Relaxed structures from a DFT study of C on Zr's site in ZrO2 (P21/c)

They can include metastable forms and reference structures, such as a clean host or a free molecule. Learned potentials proposed many of the starting structures, and made any amorphous part.

A periodic cell (CO48Zr23, charge +4), relaxed in r2SCAN with forces of up to 0.18 eV/Å left:
72
Lattice="6.0144 -5.2253 -5.2696 6.0144 5.2253 -5.2696 3.4302 0 10.5104" pbc="T T T"
O 8.561 0.908 -7.109
Zr 10.365 -0.221 -6.854
Zr 7.375 -2.69 -6.447
Zr 7.373 2.339 -6.399
O 9.054 -1.791 -5.955
O 6.198 -4.155 -5.26
O 10.975 1.27 -5.317
O 6.192 -1.312 -5.183
O 11.406 -1.321 -5.155
O 6.299 4.112 -5.099
O 8.103 1.687 -4.442
Zr 9.883 2.639 -4.252
Zr 9.957 -2.515 -4.142
Zr 12.015 0.098 -3.774
Zr 6.772 0.254 -3.774
O 7.999 -2.516 -3.39
O 8.449 -1.099 -3.417
O 10.481 1.206 -2.767
O 5.276 1.29 -2.753
O 5.235 -3.787 -2.629
O 10.934 -1.402 -2.55
O 5.755 -1.247 -2.564
O 5.716 3.753 -2.464
O 12.929 1.027 -2.068
O 7.671 0.836 -1.908
O 2.497 0.912 -1.763
Zr 14.503 -0.237 -1.678
Zr 4.18 -0.227 -1.496
Zr 9.381 -0.213 -1.489
Zr 6.438 -2.703 -1.27
Zr 6.492 2.353 -1.157
O 8.25 3.414 -0.939
O 7.544 -4.46 -0.815
O 8.211 -1.725 -0.786
O 2.991 -1.688 -0.665
O 4.87 1.22 -0.074
O 10.089 1.269 -0.145
O 5.426 -1.347 0.056
O 10.552 -1.274 0.109
O 7.464 -3.81 0.5
C 0.836 0.023 0.597
O 12.499 1.579 0.642
O 7.247 1.632 0.761
Zr 9.045 -2.37 1.069
Zr 8.953 2.745 1.062
O 1.816 0.125 1.325
Zr 6.047 0.144 1.51
Zr 11.233 0.228 1.508
O 7.727 4.229 1.81
O 7.676 -1.074 1.871
O 12.853 -0.961 1.899
O 9.624 -3.866 2.503
O 4.437 1.23 2.549
O 9.624 1.3 2.468
O 4.676 -1.403 2.635
O 10.1 -1.324 2.709
O 10.07 3.856 2.741
O 6.802 0.87 3.387
Zr 8.493 -0.235 3.722
Zr 3.428 -0.221 3.886
Zr 5.637 -2.856 4.113
Zr 5.678 2.372 4.176
O 7.278 -1.698 4.495
O 7.358 3.553 4.497
O 9.194 1.32 5.113
O 4.104 1.264 5.169
O 4.518 -1.258 5.35
O 6.409 1.695 6.076
Zr 8.071 -2.415 6.414
Zr 8.074 2.853 6.428
Zr 5.196 0.213 6.832
O 6.811 -1.017 7.172

A periodic cell (CO96Zr47, charge +4), relaxed in r2SCAN:
144
Lattice="-4.2916 10.4506 -5.2504 -4.2916 -10.4506 -5.2504 -6.8758 0 10.5295" pbc="T T T"
O -8.914 -1.462 -7.709
O -6.945 -4.39 -7.053
Zr -10.286 -0.178 -6.805
Zr -8.16 -2.84 -6.383
Zr -8.21 2.558 -6.447
O -6.372 -1.76 -6.206
O -7.05 0.828 -6.049
O -6.397 3.561 -6.025
O -4.566 -3.954 -5.395
O -4.495 1.283 -5.354
O -4.496 6.552 -5.376
O -9.642 1.297 -5.274
O -9.226 -1.293 -5.13
O -7.13 1.47 -4.723
O -7.372 -3.49 -4.459
O -7.33 6.904 -4.455
Zr -10.81 -2.396 -4.163
Zr -5.688 -2.391 -4.181
Zr -5.532 2.896 -4.15
Zr -5.66 -7.611 -4.075
Zr -5.671 8.053 -4.064
Zr -8.577 -5.005 -3.751
Zr -3.529 -4.94 -3.766
Zr -8.616 0.141 -3.724
Zr -3.393 0.226 -3.728
Zr -8.544 5.426 -3.718
Zr -3.37 5.462 -3.711
O -6.837 -0.903 -3.453
O -6.853 -6.13 -3.43
O -12.023 -0.92 -3.354
O -6.88 4.194 -3.395
O -5.002 -3.82 -2.757
O -4.936 1.362 -2.754
O -4.985 6.49 -2.759
O -10.135 -3.89 -2.738
O -10.137 1.304 -2.687
O -5.047 -8.961 -2.61
O -4.536 -6.416 -2.521
O -9.643 -1.332 -2.523
O -4.475 -1.316 -2.524
O -9.636 3.855 -2.5
O -4.46 3.883 -2.523
O -7.696 1.008 -1.991
O -7.799 -4.319 -1.852
O -2.606 -4.302 -1.907
O -2.6 0.882 -1.846
O -7.767 6.108 -1.843
O -12.962 0.904 -1.721
Zr -6.127 -5.413 -1.497
Zr -11.243 -0.216 -1.503
Zr -6.041 -0.208 -1.546
Zr -6.064 4.977 -1.518
Zr -8.951 -2.812 -1.127
Zr -3.81 -2.818 -1.101
Zr -8.944 2.377 -1.114
Zr -3.816 2.388 -1.093
Zr -8.95 7.626 -1.107
O -7.273 -6.936 -0.758
O -7.271 -1.674 -0.801
O -2.036 -1.746 -0.769
O -2.044 3.411 -0.829
O -7.276 3.508 -0.757
O -7.283 8.764 -0.772
O -12.446 -1.686 -0.694
O -12.398 3.418 -0.684
O -5.381 -3.959 -0.122
O -10.554 -3.946 -0.111
O -10.579 1.267 -0.061
O -5.387 1.26 -0.114
O -10.547 6.491 -0.116
O -5.422 6.473 -0.119
O -10.074 -6.488 0.112
O -4.912 -6.52 0.107
O -10.061 -1.286 0.096
O -4.909 -1.29 0.111
O -4.912 3.928 0.105
O -10.05 3.961 0.134
C -14.619 0.011 0.646
O -8.227 -8.754 0.841
O -8.194 -3.535 0.772
O -8.22 1.653 0.779
O -3.012 1.67 0.778
O -8.22 6.933 0.806
O -13.394 -3.384 0.908
Zr -11.555 -2.551 1.029
Zr -6.498 -7.663 1.128
Zr -6.481 -2.407 1.102
Zr -6.492 2.802 1.108
Zr -11.48 2.757 1.155
O -13.647 0.107 1.384
Zr -9.348 -5.041 1.521
Zr -9.397 0.162 1.535
Zr -4.261 0.21 1.538
Zr -9.387 5.443 1.522
O -2.574 -0.906 1.837
O -7.697 -6.174 1.899
O -7.742 -0.969 1.867
O -13.444 2.742 1.887
O -13.01 4.169 1.856
O -7.708 4.293 1.857
O -10.932 -3.945 2.509
O -5.831 -3.921 2.506
O -5.861 1.313 2.523
O -10.998 6.502 2.5
O -11.031 1.26 2.554
O -10.484 -6.591 2.733
O -10.793 -1.366 2.656
O -5.377 -1.362 2.742
O -10.558 3.853 2.748
O -5.347 3.86 2.73
O -10.522 9.057 2.78
O -8.629 -4.375 3.447
O -8.681 0.846 3.438
O -3.498 0.896 3.429
O -8.64 6.112 3.467
Zr -12.112 -5.469 3.734
Zr -6.894 -5.456 3.747
Zr -6.927 -0.243 3.749
Zr -6.892 4.973 3.711
Zr -12.079 5.056 3.802
Zr -12.048 -0.193 3.888
Zr -9.816 -7.941 4.091
Zr -9.839 -2.881 4.137
Zr -9.795 7.588 4.146
Zr -9.795 2.383 4.166
Zr -4.68 2.365 4.157
O -8.111 3.487 4.45
O -8.173 -1.736 4.461
O -6.268 1.259 5.161
O -10.974 -9.392 5.315
O -10.95 -1.243 5.343
O -10.942 -6.535 5.373
O -5.816 -1.281 5.388
O -10.916 3.987 5.392
O -10.868 9.331 5.456
O -9.072 -3.585 6.017
O -9.066 1.725 6.072
Zr -7.355 -2.45 6.336
Zr -7.345 2.82 6.349
Zr -5.132 0.202 6.806
O -8.57 -0.941 7.09
O -8.52 4.36 7.065
O -6.71 1.339 7.812
Zr -7.84 -0.263 8.902

A periodic cell (CO48Zr23, charge -2), relaxed in r2SCAN with forces of up to 0.26 eV/Å left:
72
Lattice="6.0144 -5.2253 -5.2696 6.0144 5.2253 -5.2696 3.4302 0 10.5104" pbc="T T T"
O 8.433 0.786 -7.053
Zr 10.244 -0.235 -6.8
Zr 7.311 2.405 -6.368
O 9.034 -1.785 -5.987
O 10.939 1.21 -5.292
O 6.158 3.813 -5.317
O 6.297 -1.316 -5.145
O 11.426 -1.291 -5.114
O 8.091 1.713 -4.464
O 8.107 -3.562 -4.348
Zr 9.795 2.825 -4.158
Zr 4.758 -2.51 -4.137
Zr 9.914 -2.353 -4.136
Zr 6.906 0.196 -3.766
Zr 12.079 0.225 -3.724
C 7.391 -4.284 -3.523
O 8.655 -0.911 -3.428
O 5.351 1.282 -2.779
O 10.496 1.356 -2.726
O 5.037 -3.735 -2.496
O 5.881 -1.334 -2.536
O 10.977 -1.324 -2.504
O 5.645 3.76 -2.426
O 7.798 -4.067 -2.207
O 7.699 0.918 -1.86
O 12.873 0.952 -1.909
O 2.528 0.858 -1.827
Zr 4.237 -0.252 -1.563
Zr 9.376 -0.224 -1.522
Zr 14.605 -0.229 -1.53
Zr 6.381 -2.835 -1.111
Zr 6.459 2.381 -1.144
O 3.071 -1.778 -0.835
O 8.157 -1.688 -0.8
O 8.147 3.586 -0.801
O 4.908 1.249 -0.137
O 10.06 1.269 -0.129
O 5.397 -1.304 0.092
O 10.506 -1.28 0.114
O 7.336 -3.652 0.627
O 7.268 1.693 0.768
O 12.403 1.689 0.788
Zr 8.97 -2.426 1.043
Zr 8.966 2.843 1.078
Zr 6.078 0.205 1.503
Zr 11.192 0.214 1.531
O 7.757 -0.96 1.823
O 12.862 -0.918 1.836
O 2.758 -0.926 1.867
O 7.753 4.274 1.868
O 9.687 -3.925 2.4
O 9.595 1.347 2.487
O 4.543 1.356 2.472
O 10.078 -1.391 2.729
O 10.152 3.878 2.664
O 5.067 -1.325 2.769
O 6.863 0.915 3.394
Zr 3.405 -0.264 3.643
Zr 8.537 -0.259 3.744
Zr 10.733 -2.869 4.096
Zr 5.646 -2.84 4.162
Zr 5.663 2.389 4.156
O 7.313 -1.677 4.493
O 7.225 3.631 4.505
O 9.084 -3.814 4.913
O 9.189 1.201 5.133
O 4.081 1.266 5.075
O 4.513 -1.281 5.334
O 6.427 1.707 6.036
Zr 8.155 2.898 6.356
Zr 5.242 0.189 6.725
O 6.95 -0.929 7.063

A periodic cell (CO48Zr23, charge -2), relaxed in r2SCAN with forces of up to 0.58 eV/Å left:
72
Lattice="6.0144 -5.2253 -5.2696 6.0144 5.2253 -5.2696 3.4302 0 10.5104" pbc="T T T"
O 8.44 0.803 -7.028
Zr 10.252 -0.226 -6.806
Zr 7.297 2.422 -6.363
Zr 7.321 -2.911 -6.345
O 9.023 -1.773 -5.999
O 10.887 1.279 -5.293
O 6.145 3.816 -5.322
O 6.274 -1.317 -5.131
O 11.404 -1.264 -5.123
O 8.17 -3.664 -4.393
O 8.053 1.819 -4.391
Zr 9.855 -2.379 -4.153
Zr 9.782 2.889 -4.179
Zr 4.743 -2.52 -4.138
Zr 6.901 0.202 -3.76
Zr 12.041 0.238 -3.727
O 8.653 -0.875 -3.45
O 5.343 1.281 -2.78
O 10.465 1.381 -2.738
O 5.116 -3.787 -2.561
O 5.888 -1.346 -2.533
O 10.964 -1.306 -2.502
O 5.648 3.755 -2.427
O 7.795 -4.211 -2.164
O 12.849 0.957 -1.907
O 2.546 0.853 -1.838
O 7.669 0.883 -1.834
Zr 4.267 -0.247 -1.553
Zr 9.373 -0.221 -1.522
Zr 14.591 -0.22 -1.532
Zr 6.447 -2.895 -1.169
Zr 6.458 2.389 -1.147
O 8.194 3.545 -0.871
O 3.065 -1.76 -0.821
O 8.189 -1.728 -0.823
O 4.928 1.262 -0.138
O 10.048 1.27 -0.126
O 5.409 -1.292 0.089
O 10.5 -1.278 0.133
O 7.321 -3.649 0.639
O 7.261 1.716 0.779
O 12.377 1.694 0.792
Zr 8.96 -2.424 1.069
Zr 8.964 2.847 1.081
Zr 6.066 0.225 1.502
Zr 11.181 0.211 1.549
O 2.749 -0.54 1.716
C 1.669 0.49 1.672
O 7.734 -0.959 1.82
O 12.858 -0.909 1.842
O 7.747 4.294 1.842
O 9.683 -3.925 2.43
O 4.554 1.388 2.501
O 9.587 1.351 2.492
O 4.937 -1.326 2.744
O 10.143 3.879 2.671
O 10.067 -1.396 2.754
O 6.851 0.908 3.402
Zr 8.532 -0.268 3.75
Zr 3.404 -0.186 3.718
Zr 5.619 -2.836 4.162
Zr 5.659 2.409 4.157
O 7.289 -1.68 4.48
O 7.22 3.634 4.497
O 9.081 -3.84 4.96
O 9.2 1.199 5.132
O 4.08 1.275 5.102
O 4.521 -1.265 5.354
O 6.433 1.712 6.033
Zr 8.154 2.908 6.361
Zr 5.261 0.199 6.753
O 6.954 -0.937 7.077

A periodic cell (CO48Zr23, charge +3, atomic moments summing to 0.9 μB), relaxed in r2SCAN with forces of up to 0.46 eV/Å left:
72
Lattice="6.0144 -5.2253 -5.2696 6.0144 5.2253 -5.2696 3.4302 0 10.5104" pbc="T T T"
O 8.65 0.949 -7.222
Zr 10.192 -0.399 -6.798
Zr 7.422 2.305 -6.474
O 8.975 -1.773 -5.969
O 10.926 1.275 -5.542
O 6.194 -1.223 -5.194
O 11.346 -1.305 -5.147
O 8.128 1.684 -4.539
Zr 9.858 2.706 -4.278
O 7.847 -3.454 -4.249
Zr 9.851 -2.395 -4.115
Zr 12.062 0.21 -3.861
Zr 6.906 0.204 -3.763
O 8.615 -0.93 -3.423
C 7.204 -4.119 -3.29
O 5.889 -3.88 -3.045
O 10.48 1.298 -2.864
O 5.319 1.218 -2.774
O 5.754 -1.374 -2.548
O 10.998 -1.355 -2.544
O 5.64 3.711 -2.477
O 7.834 -4.156 -2.089
O 12.781 0.973 -2.001
O 7.698 0.924 -1.903
O 2.498 0.911 -1.814
Zr 14.448 -0.092 -1.662
Zr 9.405 -0.196 -1.577
Zr 4.203 -0.226 -1.547
Zr 6.488 -2.708 -1.102
Zr 6.472 2.352 -1.137
O 8.141 3.59 -0.852
O 8.178 -1.649 -0.794
O 2.975 -1.67 -0.736
O 10.056 1.302 -0.196
O 4.873 1.253 -0.114
O 5.387 -1.301 0.088
O 10.549 -1.269 0.062
O 7.307 -3.587 0.641
O 12.441 1.649 0.673
O 7.254 1.687 0.75
Zr 8.967 -2.372 1.059
Zr 8.929 2.815 1.087
O 1.324 -0.425 1.37
Zr 11.208 0.209 1.435
Zr 6.045 0.225 1.496
O 7.702 -0.952 1.849
O 2.47 -0.898 1.831
O 7.724 4.309 1.78
O 12.811 -0.996 1.869
O 9.63 -3.892 2.392
O 9.662 1.309 2.438
O 4.48 1.323 2.502
O 10.07 -1.352 2.71
O 4.776 -1.347 2.687
O 10.051 3.888 2.854
O 6.842 0.967 3.37
Zr 8.517 -0.191 3.692
Zr 3.436 -0.195 3.808
Zr 10.663 -2.857 4.081
Zr 5.589 -2.816 4.106
Zr 5.669 2.426 4.138
O 7.242 -1.623 4.463
O 7.539 3.571 4.577
O 9.059 -3.866 4.899
O 4.096 1.293 5.088
O 9.239 1.391 5.105
O 4.486 -1.28 5.396
O 6.373 1.681 6.051
Zr 8.094 -2.4 6.244
Zr 8.006 2.734 6.438
Zr 5.181 0.175 6.802
O 6.832 -0.987 7.12
